Na5SnAs3 (P21/c): theory against experiment

Volume: lab: 24.83 Å³/atom (diffraction) | calculated: r²SCAN 24.52 Å³/atom